- FeCoB [Ima2], +1.5% (001) biaxial strain: LDA longest center-to-vertex distance in the Co coordination polyhedron 2.660 Å, ε⊥ (normal to the (001) plane) -1.286 %
- FeI3O9 [P63], +2.4% [0001] uniaxial strain: PBE (remark: not the ground state) length of lattice vector a 9.286 Å, lattice parameter c 5.540 Å, mass density 4.661 g/cc, avg. NN distance rNN 1.851 Å, d_min(O–first shell) 1.801 Å, longest center-to-vertex distance in the O coordination polyhedron 2.042 Å [lab value: unstrained FeI3O9 (phase not stated): density 4.8 g/cm³ (293 K)]
- Eu2FeAl8 [P4/mmm]: PBE+U largest on-site spin moment 6.670 μ_B
- indium(III) arsenate (InAsO4) [Cmcm]: PBE K0 74 GPa
- HfPtSe4 [C2/m]: r2SCAN+rVV10 (remark: doubtful) near-Fermi-level density of states (DOS, window half-width ≈ 0.2 eV) 0.071 states/eV per atom
- YSb5O12 [R-3m]: PBEsol volume 13.6 Å³ per atom
- Ga5PSb4 [Imm2]: PBE volume 28.0 Å³ per atom
- manganese(II) pyrophosphate (Mn2P2O7) [P21/c]: MACE-MPA-0 (machine-learned potential) (remark: not the ground state) volume 12.0 Å³ per atom [lab value: Mn2P2O7 (C2/m): volume 11.45 Å³/atom (diffraction)]
- Na3BiSbCl9 [P3m1]: PBEsol hole conductivity effective mass (directional harmonic mean) 0.690 m0
- CrAl2 [P6/mmm]: RPBE near-Fermi-level density of states (DOS, window half-width ≈ 0.2 eV) 0.707 states/eV per atom, avg. Fermi velocity vF 2.567 10⁵ m/s
- NbSSe, sheet, +3% biaxial strain in its plane: r2SCAN near-Fermi-level density of states (DOS, window half-width ≈ 0.2 eV) 1.023 states/eV per atom, strain energy 24.25 meV per atom, avg. in-plane σ2D (tension > 0) 3.734 N/m
- CdZn3Se4 [Pmm2], +3.6% (100) biaxial strain: PBE (remark: doubtful) strain energy 18.98 meV per atom